Computed values

HSE06@PBE gives orthorhombic Si2Sn in #44 a theoretical smallest direct gap of 1.185 eV.
PBE+D3(BJ) gives rhombohedral Sb2Se2Te in #166 (uniaxial [1-100] strain of -0.5%) (remark: doubtful: the gap is so narrow that the bands may be crossed or inverted) a theoretical smallest direct gap of 0.139 eV.
PBEsol gives triclinic ordered BaHf0.75Zr0.25S3 in #2 (uniaxial [001] strain of -3%) a theoretical smallest direct gap of 1.037 eV.
r²SCAN gives cubic Cs2I6LiSb in #225 ((001) biaxial strain, ε_∥ = +1.5%, ε_⊥ = 0) a theoretical smallest direct gap of 2.409 eV.
HSE06 predicts that trigonal Al3Ga2N6Y in #156 (-1.2% (0001) biaxial strain) has a theoretical smallest direct gap of 2.051 eV.
r²SCAN+rVV10 predicts that InB3N4 in Imm2 has a theoretical smallest direct gap of 0.700 eV.
HSE03 predicts that SrPbTi2O6 in P4/mmm has a theoretical smallest direct gap of 3.182 eV.
HSE06@PBE gives monoclinic AlGaO3 in #8 (uniaxial [001] strain of +2%) a theoretical smallest direct gap of 5.107 eV. Experimentally, AlGaO3 (alloy, R-3c) has a band gap of 6.45 eV (film, XPS energy-loss onset).
HSE03 gives orthorhombic ordered Ge0.5Si0.5O2 in #65 a theoretical smallest direct gap of 4.383 eV.
PW91+SOC gives trigonal InN3Sc2 in #164 (+3% (0001) biaxial strain) a theoretical smallest direct gap of 2.240 eV.
HSEsol predicts that rhombohedral GaO3Sc in #161 (constrained to the GaAlO3 lattice) has a theoretical smallest direct gap of 7.323 eV.
PBE gives a 2D sheet of Mo2S6W (biaxial in-plane strain ε = +2.4%) a theoretical smallest direct gap of 1.102 eV.
HSE06 gives SiO2 in C2/c a theoretical smallest direct gap of 7.334 eV. In experiments on SiO2 (P42/mnm), the optical gap is 8.75 eV (single crystal, 290 K, optical absorption threshold).
HSE06@PBE predicts that monoclinic O8P2Zn3 in #15 (uniaxial [001] strain of +2.4%) has a theoretical smallest direct gap of 5.282 eV.
PBE0@PBE gives rhombohedral AgO3P in #160 a theoretical smallest direct gap of 4.329 eV.
PBE gives Ba2ZrTiO6 in P4/mmm (+2% biaxial strain in the (110) plane, other dimensions held) a theoretical smallest direct gap of 1.872 eV.